{"formula": "Bi2RuFeO6", "sg": "R3", "xc": "MACE-MPA-0 (machine-learned potential)", "shear modulus (Hill average) [GPa]": 39.80, "Young's modulus (Hill average) [GPa]": 105.6, "elastic constant C11 [GPa]": 170.9, "elastic constant C12 [GPa]": 99.89, "elastic constant C13 [GPa]": 69.15, "elastic constant C33 [GPa]": 122.6}
{"formula": "ordered MoSe1.5Te0.5", "sg": "P3m1", "case": "+1% (0001) biaxial strain, out-of-plane dimension fixed", "xc": "GW (G0W0 from PBE)", "calculated band gap [eV]": 0.98, "observed": "MoSe1.5Te0.5 (alloy, P63/mmc): optical gap 1.42 eV (1 layer, photoluminescence peak)"}